First-principles data

When β-HgS (F-43m) is calculated with AM05, the R at 589 nm is 30.01 %, the optical constant n at 589 nm is 3.139, the k at 589 nm is 0.899, the optical constant n at 193 nm is 2.073 and the k at 193 nm is 1.175. As measured, it has a refractive index of 3.37 (at 589 nm, cation coordination 4, mean if anisotropic).
We ran HSE06+D3 on CH7N7O4 (Pc) (at a pressure of 4.5 GPa) and found that its computed bandgap is 3.1 eV.
We ran PET-OMat-S (machine-learned potential) on MnFe6Pd (Pmm2) and found that its lowest zone-center optical phonon frequency (negative if imaginary) is 78.34 cm⁻¹.
We ran PBEsol on Hg6PbZnS8 (Pm) (constrained to the ZnPbHg6Se8 lattice) and found that its computed bandgap is 0.2 eV.
When Mg2BaSi2O7 (C2/c) (+1.5% equibiaxial strain in (001)) is calculated with HSE06, the computed bandgap is 6.2 eV.
When RuMnGe (P63/mmc) (constrained to the MnCoGe lattice) is calculated with r2SCAN, the density of states within about 0.2 eV of the Fermi energy is 0.429 states/eV per atom, the spin polarization near the Fermi level is 22.40 % and the maximum spin magnetic moment on a single atom is 3.573 μB.
We ran r2SCAN on zircon-type ScVO4 (I41/amd) (-1.5% biaxial strain in the (110) plane) and found that its strain-induced change in total energy is 4.087 meV/atom and its average in-plane stress (tensile positive) is -3.505 GPa.
We ran SevenNet-0+D3(BJ) (machine-learned potential) on CaC2 (I4/mmm) (+3% equibiaxial strain in (001)) and found that its volume per atom is 17 Å³/atom. Experiment gives unstrained CaC2 (P-1) a volume of 16.32 Å³/atom (diffraction).
We ran PBEsol on Mn2CuO4 (Fd-3m) (↑↑↓↓) and found that its total magnetic moment per atom is 0.0 μ_B/atom.
When TiMg8Si3S16 (Pm) is calculated with SOGGA, the harmonic mean of the directional hole effective masses is 0.920 mₑ.
We ran r2SCAN on L12 Co3Ta and found that its bulk modulus B0 is 269 GPa.
When Y4CoCuS2 (Amm2) (+3% biaxial strain in the (001) plane) is calculated with r2SCAN, the volume per atom is 22 Å³/atom.